1. In<sub>6</sub>PSb<sub>5</sub> (No. 25): PBEsol energy of formation -0.08 eV per atom
2. Pb3GeS3Se (Pmmm): r²SCAN+rVV10 (remark: doubtful: it includes the strain energy of another functional's geometry) energy of formation -0.54 eV per atom
3. ordered Ta<sub>0.5</sub>Nb<sub>0.5</sub>OBr<sub>2</sub>I (No. 8): rVV10 (remark: doubtful: the cell and its end members may not have kept one structure) energy of mixing from NbOBr2I and TaOBr2I in the C2/m structure -0.089 meV/atom
4. ordered SrSi<sub>0.5</sub>Ge<sub>0.5</sub>O<sub>3</sub> (No. 4): PBEsol lowest optical phonon at the zone centre (negative if imaginary) 49.33 cm⁻¹, mean electronic relative permittivity 3.124, long-wavelength refractive index (mean over directions) 1.768
5. ZrPt<sub>2</sub>S<sub>2</sub>Se<sub>4</sub> (No. 156): rVV10 lowest optical phonon at the zone centre (negative if imaginary) 26.26 cm⁻¹
6. InGa<sub>5</sub>P<sub>5</sub>Sb (No. 156), (0001)-plane biaxial strain: +1.2%: r²SCAN+SOC volume 22.9 Å³ per atom
7. ordered Rb<sub>0.5</sub>K<sub>0.5</sub>MgSb (No. 99): r²SCAN mean electron mass 0.29 electron masses
8. Nb<sub>6</sub>Cr (No. 12), under uniaxial strain of +1% in the [100] direction: WC calculated band gap 0.00 eV
9. vuorelainenite (MnV<sub>2</sub>O<sub>4</sub>), constrained to the ZnV<sub>2</sub>O<sub>4</sub> lattice: PBEsol net moment 1.18 μB per atom [expt.: unstrained MnV2O4 (spinel, Fd-3m): saturation moment per atom 0.3 μB]
10. Mg3HgTe4 (P-43m), at 8 GPa: PBEsol lowest optical phonon at the zone centre (negative if imaginary) -31.13 cm⁻¹
11. LaRhAs (I41md), -0.75% biaxial strain in the (001) plane: r²SCAN volume 21.9 Å³ per atom [expt.: unstrained LaRhAs (I41md): volume 21.84 Å³/atom (diffraction)]
12. WTa<sub>2</sub>Ru<sub>5</sub> (No. 42): HSE06 energy of formation -0.21 eV per atom
13. GaAl2PBi2 (Imm2): PBEsol bulk modulus 52 GPa
14. chalcopyrite silver thiogallate, under uniaxial strain of +1.2% in the [110] direction: r²SCAN energy relative to the unstrained cell 0.605 meV/atom, uniaxial stress, positive in tension 0.749 GPa
15. AlB<sub>4</sub>N<sub>5</sub> (No. 160), (0001)-plane biaxial strain: -0.5%: PET-OMat-S+D3(BJ) (machine-learned potential) volume 6.7 Å³ per atom
16. tetragonal strontium stannate (No. 140): LDA energy of formation -2.64 eV per atom
17. zircon scandium vanadate, under 6 GPa: MACE-MPA-0 (machine-learned potential) lowest optical phonon at the zone centre (negative if imaginary) 97.56 cm⁻¹
18. TiMoCN (No. 157): PET-OMAD-S (machine-learned potential) elastic constant C44 142.9 GPa, Poisson's ratio (Hill average) 0.290, longitudinal speed of sound in a polycrystal 8.085 km/s, transverse speed of sound in a polycrystal 4.395 km/s, elastic Debye temperature 664.1 K
19. CaRu<sub>2</sub>S<sub>6</sub> (No. 162): HSE06 energy of formation -0.70 eV per atom
20. Mg<sub>2</sub>NbCu<sub>3</sub> (No. 123): AM05 energy of formation 0.02 eV per atom
21. Zr<sub>2</sub>InN MAX phase, under uniaxial strain of +1.5% in the [0001] direction: PBEsol volume 17.2 Å³ per atom
22. SbInF<sub>6</sub> (No. 148): PET-MAD-S 1.6+D3(BJ) (machine-learned potential) lowest optical phonon at the zone centre (negative if imaginary) 80.66 cm⁻¹
23. ditantalum silicide (No. 164), (10-10)-plane biaxial strain: -1%: r²SCAN (remark: without LO-TO splitting) top optical phonon 434 cm⁻¹
24. CuAu-ordered GaAlN2 (P-4m2), +3.38% shear strain between [100] and [001]: TASK calculated smallest direct gap 4.064 eV
25. LiMgRhH<sub>6</sub> (No. 216): mBEEF hole mass (harmonic mean over directions) 0.641 m_e
26. SnPbGe<sub>3</sub>Si<sub>3</sub> (No. 6), (001)-plane biaxial strain: +1%: r²SCAN+SOC density of states within about 0.2 eV of the Fermi level 0.038 states/eV per atom
27. PbCdSSe (No. 156): PBEsol (remark: doubtful) lattice thermal conductivity along the c axis at 300 K 1.957 W/(m K)
28. MoN (Pnma): r²SCAN+SOC volume 10.1 Å³ per atom [expt.: MoN (P63mc): volume 10.01 Å³/atom (diffraction)]
29. 1T-TiTe2 (P-3m1), on the lattice of TaTe2: rVV10 calculated band gap 0.00 eV [expt.: unstrained TiTe2 (P-3m1): band gap 0 eV (metallic, no gap)]
30. scheelite strontium tungstate (No. 88): HSE06 calculated smallest direct gap 6.068 eV
31. CaIrP (No. 187): MS2 (remark: doubtful: it includes the strain energy of another functional's geometry) energy of formation -0.71 eV per atom
32. Ti<sub>2</sub>CuSn (No. 123): PET-OMat-S (machine-learned potential) lowest optical phonon at the zone centre (negative if imaginary) 124.5 cm⁻¹